At the DFT-PBEsol level, a (100) film of Sc2Al3Ge2 (about 10 Å thick (on the ordered crystal's own axes), with In for the outermost Al) shows an electronic DOS in a window of about ±0.2 eV centered on the Fermi energy of 0.489 states/eV per atom.
At the DFT-HSE06 level, Pd2AuTe6 [P-31m] (remark: doubtful: it includes the strain energy of another functional's geometry) shows a formation energy of -0.27 eV/atom.
According to DFT (LDA), In3B3P5As [P3m1] has an electronic DOS in a window of about ±0.4 eV centered on the Fermi energy of 0.141 states/eV per atom.
According to AK13, Cs substituting for Ra (5-fold site) in Ra2CaBi2 [Cc] (1 in 12) has a calculated largest gap near E_F of 2.088 eV and a calculated E_gap (HOMO-LUMO) of 0.000 eV.
At the PET-OMAD-S (machine-learned potential) level, C_P in tetragonal Zr4CuP [P4/mcc] (1 in 4) shows a substitutional energy of 2.81 eV.
According to BEEF-vdW, the (1 0 0) facet of orthorhombic CaMn2NP [Cmcm] (7.1 Å film) has a magnetic moment of 0.86 μ_B/atom.
At the Hartree-Fock level, cubic CuGaCr4S8 [F-43m] (remark: not the ground state) shows a maximum local spin moment of 3.168 Bohr magnetons. In the lab, it shows an ordered moment of 2.47 μB (for Cr, 2 K, powder neutron diffraction).
At the BEEF-vdW level, the (1 0 0) facet of tetragonal TaV2Co5 [I4/mmm] (9.0 Å film) (remark: doubtful: it includes the strain energy of another functional's geometry) shows a surface energy of 2.94 J m⁻².
At the DFT-r2SCAN level, the (1 0 0) facet of tetragonal LiSrBi [P4/nmm] (9.6 Å film) shows a surface energy of 0.72 J m⁻².
At the DFT-HSE06 level, the (1 0 0) facet of monoclinic La2Ag2O5 [C2/m] (18.4 Å film) (remark: doubtful) shows a vacuum work function of 4.85 eV.
At the optB88-vdW level, a sheet of HfSbSe4 [C2/m] (2 layers) shows a cleavage energy E_cl of 0.38 J m⁻².
At the DFT-PBEsol level, orthorhombic CoRh2Se2S2 [Imma] shows a polycrystalline transverse sound velocity of 2.504 km/s and a θ_D from elastic constants of 328.9 K.
According to DFT-HSE06, Sr_La (site 1 of 3) in monoclinic La3BiO3 [C2/m] (1 in 18) has a calculated largest gap near E_F of 0.801 eV and a calculated E_gap (HOMO-LUMO) of 0.000 eV.
According to DFT-PBEsol, neutral Vac_In (12-fold site) in tetragonal ScAuIn5 [P4/mmm] (28-atom cell) has an electronic DOS in a window of about ±0.4 eV centered on the Fermi energy of 0.429 states/eV per atom.
At the DFT (LDA) level, orthorhombic YTeBr [Pmmn] shows a minimum optical phonon frequency ω_min at the Γ point (imaginary modes negative) of 48.81 1/cm.
At the rev-vdW-DF2 level, the (001) surface of TaMoB [Cmcm] (7.9 Å film) (remark: doubtful: it includes the strain energy of another functional's geometry) shows a surface energy of 3.85 J m⁻².
According to DFT-PBEsol, the (1 1 0) facet of monoclinic CsBeCl3 [C2/m] (14.0 Å film) has a surface energy of 0.11 J m⁻².
At the DFT-r2SCAN level, Zr_V in orthorhombic NbVO5 [Pnma] (1 in 4) shows an a of 12.09 Å, a unit cell dimension b of 5.618 Å, a unit cell dimension c of 7.056 Å, an average of the 4 shortest interatomic distances from the doping site of 1.935 Å and a lattice volume change on a per-atom basis of 3.805 %.
At the DFT-HSE06 level, tetragonal calcium silicon nitride [I-42d] shows an electron effective mass of 1.14 m0.
According to DFT-HSE06, the (1 0 0) facet of triclinic FePdNi3 [P-1] (8.2 Å film) has a calculated E_gap of 0.00 eV.
At the DFT-HSE06 level, hexagonal YbAuSb [P6_3mc] (remark: doubtful: it includes the strain energy of another functional's geometry) shows a formation energy of -0.87 eV/atom.
At the SevenNet-0 (machine-learned potential) level, the (1 0 1) facet of tetragonal AuGaSe2 [P4_2/m] (17.6 Å film) shows a surface energy of 0.13 J m⁻².
At the DFT-PBEsol level, neutral Vac_K (site 1 of 2) in monoclinic K2NaInI4 [P2/m] (32-atom cell) shows a cell spin magnetic moment of 1 Bohr magnetons and a maximum local spin moment of 0.317 Bohr magnetons.
At the DFT-r2SCAN level, the (0 0 1) facet of cubic indium [P4_132] (4.0 Å film) shows a calculated E_gap of 0.00 eV. Experiment gives bulk In (I4/mmm) a band gap of 0 eV (a metal, no gap).
According to optB88-vdW, the (0 0 1) facet of monoclinic lanthanum orthoantimonate [C2/c] (8.2 Å film) (remark: doubtful: it includes the strain energy of another functional's geometry) has a surface energy of 1.28 J m⁻².
According to DFT-r2SCAN, W2O3 [R-3c] has a formation energy of -1.66 eV/atom.
According to GAM, Ca_Pt in tetragonal Pt2CuAl [P4/mmm] (1 in 16) has an electronic DOS in a window of about ±0.4 eV centered on the Fermi energy of 0.286 states/eV per atom.
At the rSCAN level, Ca_Zr in c-zirconium(IV) nitride (1 in 12) (remark: doubtful: it includes the strain energy of another functional's geometry) shows a substitutional energy of 4.21 eV.
At the r2SCAN+rVV10 level, neutral Pb_Ca in a sheet of Ca2PbBr6 (27-atom cell) shows an E_vac − E_CBM of 3.44 eV.
At the DFT-HSE06 level, neutral Vac_S (site 4 of 4) in monoclinic BeHg3S4 [Cm] (32-atom cell, from the pure elements) (remark: doubtful: it includes the strain energy of another functional's geometry) shows a defect formation energy of 0.94 eV.
At the HSEsol level, Bi substituting for Te in a sheet of TeSe2 (1 in 12) (remark: doubtful: the cells may differ in a second way, such as a distortion that only some of them made, so their differences needn't come from the stated change) shows a calculated largest gap near E_F of 1.515 eV and a calculated E_gap (HOMO-LUMO) of 1.515 eV.
According to r2SCAN+D3(BJ), Br substituting for S (site 2 of 3) in In2S3 [Pbam] (1 in 24) has an a of 9.576 Å, a unit cell dimension b of 13.22 Å, a unit cell dimension c of 3.817 Å, an average of the 3 shortest interatomic distances from the doping site of 2.836 Å and a lattice volume change on a per-atom basis of 0.902 %.